{"compound": "(110)-oriented TaMn2Ge surface", "space_group": "#225", "system": "4.2 Å thick", "method": "WC", "net magnetization [Bohr magnetons per atom]": 1.10}
{"compound": "(11-20)-oriented CoCuAl3 surface", "space_group": "#160", "system": "6.8 Å thick", "method": "hybrid DFT (HSE06)", "net magnetization [Bohr magnetons per atom]": 0.36}
{"compound": "PdNi3", "space_group": "#123", "observed": "Ni0.75Pd0.25 (alloy, Fm-3m): saturation moment per atom 0.59 μB", "method": "BLYP+SOC", "net magnetization [Bohr magnetons per atom]": 0.51}
{"compound": "MnFeAl2", "space_group": "#63", "observed": "MnFeAl2 (alloy, Pm-3m): saturation moment per atom 0.4725 μB (5 K, vibrating sample magnetometry)", "method": "DFT (PBEsol)", "net magnetization [Bohr magnetons per atom]": 0.66}
{"compound": "MoFeCo3", "space_group": "#1", "method": "r²SCAN+rVV10", "net magnetization [Bohr magnetons per atom]": 1.46}
{"compound": "Ti2Co8CuNi", "space_group": "P-4m2", "method": "DFT (PBEsol)", "net magnetization [Bohr magnetons per atom]": 0.75}
{"compound": "CrPdAg2", "space_group": "#123", "method": "DFT (r2SCAN)", "net magnetization [Bohr magnetons per atom]": 1.10}
{"compound": "MnRhIrSi", "space_group": "F-43m", "method": "DFT (r2SCAN)", "net magnetization [Bohr magnetons per atom]": 1.25}
{"compound": "(010)-oriented USi surface", "space_group": "#62", "system": "3.5 Å thick", "method": "BEEF-vdW", "net magnetization [Bohr magnetons per atom]": 1.50}
{"compound": "(10-10)-oriented La2Fe3 surface", "space_group": "#164", "system": "7.0 Å thick", "method": "DFT (PBEsol)", "net magnetization [Bohr magnetons per atom]": 0.74}
{"compound": "FeSnPb2O6", "space_group": "R3", "method": "DFT (r2SCAN)", "net magnetization [Bohr magnetons per atom]": 0.40}
{"compound": "LaCrCl5F", "space_group": "#107", "method": "DFT (r2SCAN)", "net magnetization [Bohr magnetons per atom]": 0.38}